DFT results

## ordered Cd₀.₇₅Hg₀.₂₅Te (P3m1, trigonal), Bi atom occupying a Hg lattice site (site 1 of 2), 16.7% Bi
GGA-PBEsol results
cell length a: 4.616 Å
length of lattice vector c: 30.23 Å
mean distance between the dopant and its 4 nearest neighbours: 3.034 Å
volume change per atom: 1.518 %

## Sb₂SeTe₂ (Cm, monoclinic), I atom occupying a Te lattice site (site 4 of 4), 6.25% I
PBE+D3(BJ) results
cell length a: 19.90 Å
length of lattice vector b: 4.202 Å
length of lattice vector c: 7.275 Å
mean distance between the dopant and its 6 nearest neighbours: 3.226 Å
volume change per atom: 1.132 %

## GaAlNAs (Pmm2, orthorhombic)
GGA-PBE results
cell length a: 3.523 Å
length of lattice vector b: 3.677 Å
length of lattice vector c: 5.121 Å

## NbWTi₂O₈ (Pm, monoclinic)
r²SCAN results
cell length a: 4.765 Å
length of lattice vector b: 2.899 Å
length of lattice vector c: 9.521 Å

## MgInAl₂Si₂ (Pmn2₁, orthorhombic), Sb atom occupying a Si lattice site (next to 4 Al, 2 In and 3 Mg), 1 in 8
LDA results
cell length a: 4.016 Å
length of lattice vector b: 7.439 Å
length of lattice vector c: 7.620 Å
mean distance between the dopant and its 9 nearest neighbours: 2.970 Å
volume change per atom: 3.875 %

## SnMgTiTe4, Bi substituting for Sn in a sheet, 1 in 4
GGA-PBE results
cell length a: 4.160 Å
vertical height h between the lowest and highest atoms: 11.02 Å
mean distance between the dopant and its 3 nearest neighbours: 2.993 Å
per-atom area change ΔA/A0: 2.488 %

## BaCd₂P₂ (P3̄m1, trigonal)
r²SCAN results
cell length a: 4.426 Å
length of lattice vector c: 7.601 Å
measured: a = 4.402 Å (powder, Guinier X-ray diffraction)

## ordered GaTe₀.₅S₀.₅ (P6̄m2, hexagonal), under +1.5% of biaxial strain in the (0001) plane (on the ordered crystal's own axes)
PBE+D3(BJ) results
cell length a: 3.907 Å
length of lattice vector c: 15.84 Å

## InGa₂Se₂S (Cm, monoclinic)
PBE+D3(BJ) results
cell length a: 16.20 Å
length of lattice vector b: 3.798 Å
length of lattice vector c: 11.84 Å
D_calc: 4.898 g/cm^3
⟨dNN⟩: 2.442 Å
cell angle beta (conventional cell): 124.3 deg

## In₂BP₂As (I4̄m2, tetragonal)
GGA-PBEsol results
cell length a: 3.789 Å
length of lattice vector c: 17.36 Å
D_calc: 5.028 g/cm^3
⟨dNN⟩: 2.330 Å
shortest interatomic distance d_min: 2.143 Å

## GaSb, (110)-oriented slab, about 13 Å thick
GGA-PBE results
cell length a: 4.395 Å
length of lattice vector b: 6.215 Å
⟨dNN⟩: 2.681 Å
vertical height h between the lowest and highest atoms: 11.55 Å

## MoSiC₂ (P6₃mc, hexagonal)
GGA-PBE results
cell length a: 3.113 Å
length of lattice vector c: 11.19 Å
D_calc: 5.235 g/cm^3
⟨dNN⟩: 1.937 Å
shortest interatomic distance d_min: 1.884 Å

## β-AlGaO3 (C2/m)
GGA-PBE results
cell length a: 12.16 Å
length of lattice vector b: 2.992 Å
length of lattice vector c: 5.785 Å
D_calc: 4.710 g/cm^3
⟨dNN⟩: 1.866 Å
cell angle beta (conventional cell): 104.3 deg

## WGeSi (I4mm)
r²SCAN results
cell length a: 3.268 Å
length of lattice vector c: 7.992 Å

## Y2Si3N4O3 (P-421m)
GGA-PBEsol results
cell length a: 7.581 Å
length of lattice vector c: 4.883 Å
D_calc: 4.332 g/cm^3
⟨dNN⟩: 1.796 Å
shortest interatomic distance d_min: 1.651 Å
measured: a = 7.59, c = 4.92 Å

## GaAl4P2Sb3 (R3m)
GGA-PBEsol results
cell length a: 4.154 Å
length of lattice vector c: 51.01 Å
D_calc: 3.953 g/cm^3
⟨dNN⟩: 2.497 Å
shortest interatomic distance d_min: 2.374 Å